Computed values

K1 Mg1 N2 Sc1 (P$\bar{4}$m2), under uniaxial strain of +0.8% in the [001] direction
functional: AM05
lowest zone-centre optic mode frequency (negative when imaginary): 53.74 cm^-1

Ti2TaVSi8 (C222)
functional: PET-MAD-S 1.6 (machine-learned potential)
remark: without LO-TO splitting
highest phonon wavenumber at q = 0 (without LO–TO splitting): 440 cm^-1

rubidium hexafluoroarsenate (R$\bar{3}$), under uniaxial strain of -0.8% in the [0001] direction
functional: GGA-PBE
calculated electronic band gap: 5.1 eV

Ag4 Cs1 Se3 (P4/mmm)
functional: PET-OMAD-S (machine-learned potential)
volume per atom: 24 A^3/atom

In1 La3 N6 Sc2 (P3m1)
functional: HSE06
calculated electronic band gap: 1.4 eV

Ba1 Pt1 Si3 (I4mm), under uniaxial strain of -0.5% in the [001] direction
functional: GGA-PBEsol
lowest zone-centre optic mode frequency (negative when imaginary): 117.5 cm^-1

Al1 As2 Ga2 P1 (Imm2)
functional: GFN1-xTB (tight binding)
volume per atom: 23 A^3/atom

triiron silicide (Fm$\bar{3}$m)
functional: revPBE
total magnetic moment per atom: 1.2 μB per atom
observed: saturation moment per atom = 1.27 μB (D0_3, 6.5 K, bulk, prepared at 800 C)

In2TeSe, sheet, +2.25% biaxial strain in its plane
functional: GGA-PBE
remark: doubtful
VBM depth below vacuum: 5.4 eV

Mg1 S2 Zn1 (P3m1)
functional: PET-MAD-S 1.6 (machine-learned potential)
lowest zone-centre optic mode frequency (negative when imaginary): 79.00 cm^-1

Ag7 Mg1 (P$\bar{6}$m2)
functional: GGA-PBE
ΔE$_f$: -0.1 eV/atom

Li1 Pd1 Pt6 (P4/mmm)
functional: GGA-PBEsol
calculated electronic band gap: 0.0 eV

O8 P4 Zr7 (P$\bar{1}$), under uniaxial strain of +1.5% in the [010] direction
functional: HSE06@PBE
calculated electronic band gap: 1.4 eV

O6 Pb1 Sr1 Zr2 (Pmm2), under uniaxial strain of +1.5% in the [010] direction
functional: HSE06@PBE
calculated minimum vertical band gap: 4.903 eV

Al4 As3 P1 (P3m1)
functional: GGA-PBEsol
m$_e$*: 0.36 m_e

S1 Se1 Te2 Zn4 (Amm2)
functional: PET-OMat-S+D3(BJ) (machine-learned potential)
volume per atom: 25 A^3/atom

In1 La2 O6 Sc1 (R3)
functional: r2SCAN0
calculated minimum vertical band gap: 6.854 eV

MgGa2S2Se2 (C2), +1.5% biaxial strain in the (001) plane
functional: GGA-PBE
calculated electronic band gap: 2.3 eV

orthorhombic NaH$_2$N
functional: GGA-PBEsol
volume per atom: 11 A^3/atom
observed: volume = 11.79 Å³/atom (diffraction)

P4 Sn3 (P6$_3$/m)
functional: PET-MAD-S 1.6 (machine-learned potential)
volume per atom: 30 A^3/atom

Cr3 Re1 Si4 (R3)
functional: MACE-MPA-0 (machine-learned potential)
ΔE$_f$: -0.3 eV/atom

strontium cyanamide (R$\bar{3}$m), cell parameters taken from CaCN$_2$
functional: HSE06@PBE
calculated electronic band gap: 4.7 eV

lithium manganese(III) oxide (P$\bar{1}$), -4.5% equibiaxial strain in (001)
functional: LDA+U
total magnetic moment per atom: 0.0 μB per atom

L10 FePt (P4/mmm), +1.6% biaxial strain in the (001) plane, other dimensions held
functional: MEAM (force field)
strain-induced change in total energy: 10.59 meV atom⁻¹
mean in-plane stress (negative in compression): 7.595 GPa